crystal	symmetry	case	lab value	functional	average volume per atom [Å^3/atom]
ordered W0.5Mo0.5B2	No. 166	(10-10) biaxial strain, ε = +1.5%	-	PET-OMAD-S (machine-learned potential)	9.2
ordered Sn0.5Si0.5O2	No. 12	(100) biaxial strain, ε = +1%	-	GGA-PBEsol	19.5
Mg6O5S	No. 10	-	-	GGA-PBEsol	10.7
Al8O8TeSe3	No. 12	-	-	PET-OMAD-S (machine-learned potential)	15.4
Co2CS	Pmn21	-	-	GGA-PBE	11.1
Hf4CN3	Cmmm	+3% biaxial strain in the (100) plane	-	GGA-PBEsol	12.0
MoPtNi	No. 44	+1% [001] uniaxial strain	-	SevenNet-0 (machine-learned potential)	13.9
Sc2InGaN4	No. 47	-	-	GGA-PBE	11.6
YSc2InN4	No. 139	-	-	r²SCAN	12.6
Cr4CAsP	No. 189	-	-	GGA-PBE	11.5
Pb2TiSnO6	No. 25	(001) biaxial strain, ε = -1%	-	SevenNet-0 (machine-learned potential)	14.0
Cd3S2Se	No. 8	(100) biaxial strain, ε = -1.5%	-	LDA	25.1
Zn2HfSnN4	Pc	-	-	GGA-PBE	13.8
wurtzite indium monophosphide	No. 186	-1.6% [1-100] uniaxial strain	unstrained InP (F-43m): volume 25.03 Å³/atom (diffraction)	GGA-PBEsol	25.2
CuC5N3H4S	No. 4	under 4 GPa pressure	CuC5N3H4S (P21) at ambient pressure: volume 12.08 Å³/atom (293 K, diffraction)	r2SCAN+rVV10	9.7
NbP	I41md	+0.8% uniaxial strain along [110]	-	GGA-PBEsol	15.6
rutile-type CaBr2	P42/mnm	at 1 GPa	CaBr2 (Pnnm) at ambient pressure: volume 32.74 Å³/atom (diffraction)	GGA-PBE	33.3
ZrSi5Ge6	C2	-	-	GGA-PBEsol	22.5
In3AlP2As2	No. 160	+1.5% [1-100] uniaxial strain	-	PET-MAD-S 1.6 (machine-learned potential)	25.8
SiSn	P3m1	-1.5% biaxial strain in the (0001) plane	-	GFN1-xTB (tight binding)	26.9
KFeSe2	C2/c	-	-	GGA-PBEsol	25.7
Ti2MoVSi4	No. 47	-	-	r²SCAN	14.0
CaMg14Nb	No. 187	(0001) biaxial strain, ε = +1.6%	-	GGA-PBEsol	23.3
2H-MoTe2	P63/mmc	+1.5% uniaxial strain along [11-20]	unstrained MoTe2 (P63/mmc): volume 24.96 Å³/atom (diffraction)	r2SCAN+rVV10	26.0
HgCd2S3	P63mc	-	-	GGA-PBE	26.4
Ta2NbMoC4	No. 160	-	-	GGA-PBE	11.0
SiC (carborundum)	No. 187	-	SiC (24-layer polytype, R3m): volume 10.37 Å³/atom (diffraction)	LDA	8.8
NbWS3Se	No. 156	-	-	PBE+D3(BJ)	18.6
Au3In	No. 59	+0.8% [100] uniaxial strain	unstrained Au3In (Pmmn): volume 17.98 Å³/atom (diffraction)	PET-MAD-S 1.6 (machine-learned potential)	18.7
Sn3Si4Ge7	No. 8	-	-	PET-OMat-S (machine-learned potential)	25.0
Fe3Ge	Fm-3m	-	Fe3Ge (P63/mmc): volume 12.21 Å³/atom (diffraction)	RPBE	12.1
HfZrGe2O8	No. 119	-	-	GGA-PBE	12.0